Simulation summary

- Ba2MgAsP (Cmc21): r²SCAN and r²SCAN+rVV10 optical permittivity ε_opt 7.81, ionic dielectric constant 7.61, index of refraction 2.79, optical anisotropy Δn 0.112, below-bandgap Fresnel reflectance 0.224, αel 25.9 Å³ per formula unit
- Mg3AsP (P21/m): r²SCAN and r²SCAN+rVV10 optical permittivity ε_opt 6.35, ionic dielectric constant 4.59, index of refraction 2.52, optical anisotropy Δn 0.100, below-bandgap Fresnel reflectance 0.187, αel 18.7 Å³ per formula unit
- BaSe2S (P-421m): HSE optical permittivity ε_opt 6.04, index of refraction 2.46, optical anisotropy Δn 0.177, below-bandgap Fresnel reflectance 0.178, αel 16.4 Å³ per formula unit
- Y3IrO7 (P21/m): HSE optical permittivity ε_opt 5.06, index of refraction 2.25, optical anisotropy Δn 0.110, below-bandgap Fresnel reflectance 0.148, αel 19.2 Å³ per formula unit
- SrScO(AsO4) (C2/c): HSE optical permittivity ε_opt 3.23, index of refraction 1.80, optical anisotropy Δn 0.118, below-bandgap Fresnel reflectance 0.081, αel 11.2 Å³ per formula unit
- Li2GeF6 (lithium hexafluorogermanate) (P321): r²SCAN optical permittivity ε_opt 2.04, ionic dielectric constant 4.26, index of refraction 1.43, optical anisotropy Δn 0.013, below-bandgap Fresnel reflectance 0.031, αel 5.67 Å³ per formula unit
- SrAu2F8 (I422): HSE optical permittivity ε_opt 2.32, index of refraction 1.52, optical anisotropy Δn 0.048, below-bandgap Fresnel reflectance 0.043, αel 13.3 Å³ per formula unit
- LiAgV2O4F4 (P2/c): HSE optical permittivity ε_opt 3.90, index of refraction 1.97, optical anisotropy Δn 0.331, below-bandgap Fresnel reflectance 0.107, αel 16.1 Å³ per formula unit
- CuSiF6 (P-1): HSE optical permittivity ε_opt 2.12, index of refraction 1.45, optical anisotropy Δn 0.047, below-bandgap Fresnel reflectance 0.034, αel 5.65 Å³ per formula unit
- BiInSe2 (R3m): HSE optical permittivity ε_opt 18.0, index of refraction 4.24, optical anisotropy Δn 0.192, below-bandgap Fresnel reflectance 0.382, αel 23.7 Å³ per formula unit
- SrFeRhO6 (P312): r²SCAN+U and HSE06 optical permittivity ε_opt 7.44, ionic dielectric constant 9.04, index of refraction 2.73, optical anisotropy Δn 1.147, below-bandgap Fresnel reflectance 0.215, αel 19.2 Å³ per formula unit
- Cr2TiO8 (C2/c): HSE optical permittivity ε_opt 3.71, index of refraction 1.93, optical anisotropy Δn 0.508, below-bandgap Fresnel reflectance 0.100, αel 17.1 Å³ per formula unit
- Ba7Ag(BO3)6 (P-1): HSE optical permittivity ε_opt 9.63, index of refraction 3.10, optical anisotropy Δn 2.501, below-bandgap Fresnel reflectance 0.263, αel 85.0 Å³ per formula unit
- SrAl2S4 (Fddd): HSE optical permittivity ε_opt 4.20, index of refraction 2.05, optical anisotropy Δn 0.112, below-bandgap Fresnel reflectance 0.119, αel 20.3 Å³ per formula unit
- Lu3BiO3 (C2/m): r²SCAN optical permittivity ε_opt 9.55, ionic dielectric constant 18.1, index of refraction 3.09, optical anisotropy Δn 1.155, below-bandgap Fresnel reflectance 0.261, αel 21.8 Å³ per formula unit
- K5CuSb2 (R-3m): r²SCAN and r²SCAN+rVV10 optical permittivity ε_opt 5.74, ionic dielectric constant 6.36, index of refraction 2.40, optical anisotropy Δn 0.420, below-bandgap Fresnel reflectance 0.169, αel 40.9 Å³ per formula unit
- HgCd2SeS2 (Cmc21): r²SCAN and r²SCAN+rVV10 optical permittivity ε_opt 6.80, ionic dielectric constant 5.25, index of refraction 2.61, optical anisotropy Δn 0.021, below-bandgap Fresnel reflectance 0.199, αel 24.8 Å³ per formula unit
- K3BiO3 (I-43m): HSE optical permittivity ε_opt 2.88, index of refraction 1.70, optical anisotropy Δn 0.000, below-bandgap Fresnel reflectance 0.067, αel 14.0 Å³ per formula unit
- MgRu2O6 (P321): HSE optical permittivity ε_opt 12.3, index of refraction 3.51, optical anisotropy Δn 0.382, below-bandgap Fresnel reflectance 0.310, αel 17.2 Å³ per formula unit
- P2Se3 (P21/c): r²SCAN and r²SCAN+rVV10 optical permittivity ε_opt 7.63, ionic dielectric constant 1.17, index of refraction 2.76, optical anisotropy Δn 0.695, below-bandgap Fresnel reflectance 0.220, αel 20.8 Å³ per formula unit
- perovskite KCoF3 (Pm-3m): HSE optical permittivity ε_opt 2.26, index of refraction 1.50, optical anisotropy Δn 0.000, below-bandgap Fresnel reflectance 0.040, αel 4.73 Å³ per formula unit [observed: electronic permittivity 2.18 (infrared reflectivity fit), refractive index 1.468 (powder, at 589 nm, grain immersion)]
- Sr3GeO5 (I4cm): HSE optical permittivity ε_opt 3.29, index of refraction 1.81, optical anisotropy Δn 0.018, below-bandgap Fresnel reflectance 0.084, αel 13.8 Å³ per formula unit
- KLi3GeO4 (P-1): HSE optical permittivity ε_opt 2.69, index of refraction 1.64, optical anisotropy Δn 0.008, below-bandgap Fresnel reflectance 0.059, αel 8.80 Å³ per formula unit
- ZnGaAlSe4 (I-4): r²SCAN optical permittivity ε_opt 6.14, ionic dielectric constant 2.84, index of refraction 2.48, optical anisotropy Δn 0.030, below-bandgap Fresnel reflectance 0.181, αel 25.6 Å³ per formula unit